Calculated properties

* L12 LaSn3 in Pm-3m, +2.25% uniaxial strain along [001]: PBE volume 28.1 Å³ per atom [experiment: unstrained LaSn3 (Pm-3m): volume 27.17 Å³/atom (diffraction)]
* yttrium orthoniobate in P4̄m2, 3 GPa: SevenNet-l3i5 (machine-learned potential) volume 11.5 Å³ per atom [experiment: YNbO4 (C2/c) at ambient pressure: volume 12.22 Å³/atom (diffraction)]
* NaYSe₂ in R3̄m: PBEsol energy of formation -1.72 eV per atom
* ScPb₂TaO₆ in Amm2, (100) biaxial strain, ε∥ = +4.5%, ε⊥ = 0: SevenNet-0+D3(BJ) (machine-learned potential) energy relative to the unstrained cell 33.31 meV/atom, mean in-plane stress, positive in tension 7.087 GPa
* TaWC₂ in R3̄m: PBE (remark: doubtful: it includes the strain energy of another functional's geometry) energy of formation -0.20 eV per atom
* BaCuRuAs2 in I-4m2, +2% uniaxial strain along [001]: SevenNet-0 (machine-learned potential) energy relative to the unstrained cell 0.748 meV/atom, uniaxial stress, positive in tension 0.573 GPa
* ordered Cs₀.₅K₀.₅AsF₆ in P1̄: r2SCAN (remark: doubtful: it includes the strain energy of another functional's geometry) energy of formation -2.65 eV per atom
* HfVN₂ in P4/mmm: PBEsol elastic Debye temperature 608.9 K
* Fe6CoPt in P4/mmm, +3% biaxial strain in the (001) plane: PBE net moment 2.27 μB per atom
* PdFe in R3̄m: EAM (force field) shear modulus (Hill average) 52.84 GPa, Young's modulus (Hill average) 143.8 GPa, elastic constant C11 269.6 GPa, elastic constant C12 135.7 GPa, elastic constant C13 113.7 GPa, elastic constant C33 282.4 GPa
* Ti2SSe3 in P3m1: PBE+D3(BJ) (remark: without LO-TO splitting) top optical phonon 361 cm⁻¹
* Ag₂Pb in Fm3̄m: r2SCAN density of states within about 0.2 eV of the Fermi level 0.393 states/eV per atom, mean Fermi velocity 10.54 10⁵ m/s, elastic constant C11 52.89 GPa, elastic constant C12 59.12 GPa, elastic constant C44 -5.94 GPa
* InGa3Se3S in P3m1: PBE+D3(BJ) lattice constant a 3.787 Å, lattice constant c 15.94 Å, density 4.974 g/cm³, mean distance to the nearest neighbour 2.490 Å, shortest distance from Ga to its first shell of neighbours 2.401 Å, longest distance from Ga to its first shell of neighbours 2.616 Å
* EuNd₂Ta₂O₉ in Cmc2₁: PBE+U lattice constant a 25.43 Å, lattice constant b 5.597 Å, lattice constant c 5.657 Å
* HfPbGeSiO₈ in P2: PBE mean electron mass 0.29 electron masses
* 2H-copper aluminum dioxide, (0001) biaxial strain, ε∥ = -3.6%, ε⊥ = 0: rigid-ion Morse (force field) energy relative to the unstrained cell 34.59 meV/atom, mean in-plane stress, positive in tension -16.99 GPa